DFT results

Compound  Space group  Case  Method  Remark  Mean atomic volume [Å³/atom]  observed
tetragonal cesium potassium cadmium selenide (CsKCdSe$_2$)  P$\bar{4}$m2  -  PBEsol  -  34.2  -
tetragonal nickel oxide (NiO)  P4$_2$/mmc  -  PBEsol  -  9.6  NiO (Fm-3m): volume = 9.12 Å³/atom (diffraction)
hexagonal CdH$_2$O$_2$  -  +1.5% uniaxial strain along [11-20]  r2SCAN+rVV10  -  9.8  unstrained CdH2O2 (Cm): volume = 9.85 Å³/atom (diffraction)
tetragonal Fe-Co-Cu compound Fe$_3$Co$_2$Cu$_7$  P$\bar{4}$m2  at 8 GPa  PBEsol  -  10.9  -
tetragonal ordered Cd$_{0.5}$Zn$_{0.5}$O  P$\bar{4}$m2  +0.75% uniaxial strain along [100]  PBE  -  14.5  -
monoclinic Li$_2$CoGeO$_4$  P2/m  -1% uniaxial strain along [010]  rigid-ion Morse (force field)  -  8.9  -
hexagonal tantalum nitride (Ta$_5$N$_6$)  P6$_3$/mcm  -2% biaxial strain in the (0001) plane  PBEsol  -  10.6  unstrained Ta5N6 (P63/mcm): volume = 10.92 Å³/atom (diffraction)
trigonal rubidium palladium carbide (Rb$_2$PdC$_2$)  P$\bar{3}$m1  -  MACE-MPA-0 (machine-learned potential)  -  25.7  volume = 26.30 Å³/atom (diffraction)
orthorhombic Nb-Mo compound Nb$_2$Mo$_5$  Fmmm  +1% uniaxial strain along [100]  PBEsol  -  16.0  -
ScAlP2  P3m1  at 4 GPa  r2SCAN  -  22.2  -
monoclinic ordered Sc$_{0.5}$Al$_{0.5}$N  Cm  -  LDA  -  11.2  -
gamma-ZrH  P4$_2$/mmc  -  PBE  -  13.1  volume = 13.01 Å³/atom (diffraction)
trigonal Ga-Al compound GaAl$_2$  P$\bar{3}$m1  -  PBEsol  -  16.5  -
trigonal TaSiC$_2$  P3m1  P3m1 order with 38% unlike pairs  PBE  -  12.4  -
tetragonal cesium lithium cobalt fluoride (CsLiCoF$_4$)  P4/mmm  -  MACE-MPA-0 (machine-learned potential)  -  17.4  -
PtSTe  P-6m2  -  PBE+D3(BJ)  -  20.5  -
tetragonal hafnium germanide (Hf$_2$Ge)  I4/mcm  -  PET-MAD-S 1.6 (machine-learned potential)  -  19.1  -
hexagonal barium sulfide (BaS)  P6$_3$/mmc  started as NiAs type  PBEsol  -  32.0  BaS (Fm-3m): volume = 32.58 Å³/atom (diffraction)
orthorhombic strontium niobium oxide (SrNbO$_3$)  Cmcm  -  MACE-MPA-0 (machine-learned potential)  -  13.2  SrNbO3 (Pnma): volume = 13.07 Å³/atom (diffraction)
rock-salt TiN  Fm$\bar{3}$m  -  r2SCAN  -  9.5  volume = 9.51 Å³/atom (diffraction)
trigonal ordered Sn$_{1.5}$Si$_{3.5}$C  P3m1  at 4 GPa  PBE  -  20.6  -
K2NaAlF6  Fm-3m  -  revPBE+D3(BJ)  -  13.8  volume = 13.36 Å³/atom (diffraction)
orthorhombic Ba$_4$Mg$_2$In$_2$Si$_3$Ge  Fmm2  -  r2SCAN  -  31.0  -
Mn2SSe  P3m1  +0.8% biaxial strain in the (10-10) plane  PBEsol  not the ground state  23.1  -
rhombohedral GeSn$_2$C$_2$  R3m  -  PET-OMAD-S (machine-learned potential)  -  17.0  -
orthorhombic ordered NiGe$_{0.5}$Si$_{0.5}$  Pmc2$_1$  +1.5% biaxial strain in the (001) plane  WC  -  12.8  -
1T-TiSe2  P-3m1  at 1 GPa  LDA  -  19.4  TiSe2 (P-3m1) at ambient pressure: volume = 21.80 Å³/atom (diffraction)
cubic SrRuO$_3$  -  at 7.5 GPa  PBE  -  11.9  SrRuO3 (Pnma) at ambient pressure: volume = 12.08 Å³/atom (diffraction)
face-centered cubic Mo  -  -  PBEsol  -  15.5  Mo (Im-3m): volume = 15.57 Å³/atom (diffraction)
orthorhombic cobalt hafnium zirconium silicide (Co$_4$HfZrSi$_4$)  Cmmm  at 10 GPa  PET-OMat-S (machine-learned potential)  -  12.8  -
tetragonal hafnium zirconium cobalt boride (HfZrCo$_6$B)  P4mm  -  PBE  -  12.1  -
Ga6AlAs7  R3m  +1.5% uniaxial strain along [1-100]  PET-OMAD-S (machine-learned potential)  -  22.9  -